Calculated properties

With DFT (r2SCAN), we obtain for the (11-21) surface of C40 NbSi2 (space group P6222) a surface energy γ of 2.04 J/m2.

With r2SCAN+U+rVV10, we obtain for NaFe(CO3)(SeO3) (space group R3, rhombohedral) a maximum on-site magnetic moment of 4.01 Bohr magnetons, a μ_0M of 0.00 T and a FM stabilisation energy against the most favourable competing order of -12 meV per magnetic atom.

With DFT (r2SCAN), we obtain for Ti5Ge3 (space group P6_3/mcm, hexagonal) (elements: metals) a minimum site-exchange energy of two unlike atoms of 4.16 eV.

Calculations on Li3VO4 (lithium orthovanadate) (space group Pmn2_1, orthorhombic) with hybrid DFT (HSE06) yield a theoretical band-gap energy of 5.75 eV. Experiment gives it an optical gap of 3.87 eV (single crystal, UV-visible transmission edge).

Calculations on Fe2OsAlGe2 (space group I4mm) with DFT (r2SCAN) yield a formation energy per atom of -0.09 eV atom⁻¹.

Calculations on AgCuMgSiTe4 (space group I-4) with hybrid DFT (HSE06) yield a theoretical band-gap energy of 1.51 eV.

Calculations on CeTi14Sn4TcO40 (space group P-1, triclinic) with hybrid DFT (HSE06) yield a theoretical band-gap energy of 2.74 eV.

With DFT (r2SCAN), we obtain for the (001) surface of SnTe3 (space group P4/mmm, tetragonal) a molecular H2O adsorption energy (DFT, r2SCAN) of -0.29 eV.

With DFT (r2SCAN), we obtain for YInS2 (space group R-3m, rhombohedral) a formation energy per atom of -1.62 eV atom⁻¹.

Calculations on Ba9Pd6O2 (space group R3, rhombohedral) with DFT (r2SCAN) yield a ρ_calc of 6.14 g/cm^3, an energy relative to competing phases of 45 meV/atom, an E_coh of 3.89 eV atom⁻¹ and a density of states at the Fermi level of 0.32 per eV per atom.

Calculations on CdHSF (space group P6_3mc, hexagonal) with r2SCAN+rVV10 yield a ρ_calc of 3.54 g/cm^3, an energy relative to competing phases of 145 meV/atom and an E_coh of 2.99 eV atom⁻¹.

Calculations on the (110) surface of altaite (lead telluride) with DFT (r2SCAN) yield a surface energy γ of 0.28 J/m2.

With r2SCAN+rVV10, we obtain for CuHg2Cd8MoTe8Se4 (space group Cm, monoclinic) (remark: the magnetic order is undecided) a maximum on-site magnetic moment of 1.96 Bohr magnetons, a μ_0M of 0.05 T and a FM stabilisation energy against the most favourable competing order of -1 meV per magnetic atom.

Calculations on the (20-25) surface of Y2RuIr3 (space group R-3m, rhombohedral) with DFT (r2SCAN) yield a surface energy γ of 2.10 J/m2.

With HSE06+D3, we obtain for Y2Te2S (space group R-3m, rhombohedral) a V/N of 28.4 Å³/atom.

With DFT (r2SCAN), we obtain for Ta2NiAl3 (space group P63/mmc) a formation energy per atom of -0.53 eV atom⁻¹.

Calculations on the (105) surface of Fe5Al4Si (space group P4/mmm) with RPBE yield a RPBE-calculated nitrogen adsorption energy ΔE_N* of -0.16 eV.

Calculations on the (0001) surface of Ba2Pt (space group P-3m1, trigonal) with r2SCAN+rVV10 yield a work function Φ of 2.62 eV.

With DFT (r2SCAN), we obtain for Ti4Pt2B9 (space group P3m1, trigonal) a formation energy per atom of -0.87 eV atom⁻¹.

Calculations on the (10-10) surface of NiAs-type TiAs (space group P63/mmc) with DFT (r2SCAN) yield a work function Φ of 4.69 eV.

With DFT (r2SCAN), we obtain for V_Al^{0} in HfAl8C7 (space group R-3m, rhombohedral) (Al-rich) an energy of formation of 4.73 eV.

Calculations on Pt3Rh6Se16 (space group P-1, triclinic) with r2SCAN+rVV10 yield a shear modulus μ of 36 GPa and a modulus of elasticity of 92 GPa.

With DFT (r2SCAN), we obtain for FeSi15H14 (space group P1, triclinic) a formation energy per atom of 0.06 eV atom⁻¹.

With r2SCAN+rVV10, we obtain for La3Ni2B2N3 (space group I4/mmm, tetragonal) a specific surface energy of the easiest face in its most favourable termination of 1.07 J/m2.